First-principles data

DFT-PBEsol run on SnSi3 (R3m), (11-20) surface plane, 4.0-Å-thick slab passivated with hydrogen finished: computed band gap = 1.97 eV
HSE06@PBE run on Hf2PS2Cl (Pm) finished: computed band gap = 0.92 eV
optB88-vdW run on MgZnO2 (Cm) finished: computed band gap = 2.03 eV; vs lab value: Mg0.5Zn0.5O (alloy): band gap 4.5 eV (film)
SCAN run on BN (P-6m2), sheet, 2 layers finished: computed band gap = 4.97 eV; vs lab value: BN (P-6m2): optical gap 5.83 eV (film, 1 layer, UV-vis absorption)
HSE03 run on SnGeSe3S, 2D sheet finished: computed band gap = 0.74 eV
rev-vdW-DF2 run on lead(II) sulfide (PbS), thin film exposing the (110) face, ca. 8 Å thick, outermost lead exchanged for zinc finished: computed band gap = 0.44 eV
PBE0@PBE run on zinc-blende GaP (F-43m) finished: computed band gap = 2.87 eV; vs lab value: band gap 2.26 eV (cubic, 300 K)
HSE06@PBE run on WTeS (C2/m) finished: computed band gap = 1.10 eV
DFT-PBEsol run on TiAuAg2 (P4/mmm) finished: computed band gap = 0.00 eV
DFT-PBEsol run on Al6AsP5 (Cm) finished: computed band gap = 1.40 eV
DFT-PBEsol run on MgHgSe2 (R3m), (11-20) surface, 4.3 Å film finished: computed band gap = 1.97 eV
r2SCAN+D3(BJ) run on Hf2SnS6 (C2/m), 2D sheet, 2L finished: computed band gap = 1.36 eV